Calculated properties

[rVV10] MoW₃S₄Te₄ (No. 156), (0001) plane strained biaxially by -2%: volume = 21.6 Å³ per atom
[PET-OMat-S (machine-learned potential)] RhZrTa₄ (No. 123): volume = 18.2 Å³ per atom
[TM] AlB₄Sb₅ (No. 160): volume = 19.5 Å³ per atom
[vdW-DF-cx] InN (F-43m): volume = 16.0 Å³ per atom; vs measured: InN (P63mc): volume = 15.39 Å³/atom (diffraction)
[WC] MgZnO2 (P-6m2), at 4.5 GPa: volume = 10.9 Å³ per atom
[DFT (PBEsol)] GeSi₇ (No. 146): volume = 18.3 Å³ per atom
[DFT (PBEsol)] Ni₅Hf (No. 65), (100) plane strained biaxially by +3%: volume = 12.0 Å³ per atom
[PET-OMAD-S (machine-learned potential)] In₄Rh₃ (No. 65): volume = 18.1 Å³ per atom
[TM] Ag₂Sr₂PAs (No. 187), pressure: 1 GPa: volume = 23.0 Å³ per atom
[DFT (PBEsol)] ScInCu₂O₄ (No. 12): volume = 13.2 Å³ per atom
[HSE06 hybrid DFT] SnSiGe2 (Pmm2), -2.4% uniaxial strain along [100]: volume = 24.5 Å³ per atom
[r2SCAN meta-GGA] SnNi₃ (No. 194), (101̄0) plane strained biaxially by +0.8%: volume = 12.6 Å³ per atom; vs measured: unstrained SnNi3 (P63/mmc): volume = 12.89 Å³/atom (diffraction)
[DFT (PBEsol)] Hf₂BiNaO₆ (No. 44), uniaxial strain ε = -2% along [001]: volume = 13.0 Å³ per atom
[DFT-LDA] NbPtGa (F-43m): volume = 17.6 Å³ per atom
[HSE06 hybrid DFT] GaAl₃Ag₄Sc₄ (No. 44): volume = 18.9 Å³ per atom
[HSEsol] AlPtTa (No. 74): volume = 15.2 Å³ per atom
[PET-OMAD-S+D3(BJ) (machine-learned potential)] Zn₂SrCs₂Se₄ (No. 12): volume = 28.2 Å³ per atom
[r2SCAN meta-GGA] ZnCdSrSi₂ (No. 119): volume = 20.8 Å³ per atom
[optB88-vdW] K5NCl2 (R-3m): volume = 29.6 Å³ per atom
[r2SCAN meta-GGA] ScY₃Mg₂ (No. 123): volume = 28.3 Å³ per atom
[r2SCAN+SOC] AlV₃Nb₂ (No. 166): volume = 15.2 Å³ per atom
[OFR2] SrSi (strontium monosilicide) (No. 62): volume = 27.0 Å³ per atom; vs measured: SrSi (Cmcm): volume = 27.64 Å³/atom (diffraction)
[rVV10] TiLi₂I₆ (No. 148): volume = 32.4 Å³ per atom
[DFT-LDA] Zn₂Cd₂S₃Se (No. 38): volume = 22.1 Å³ per atom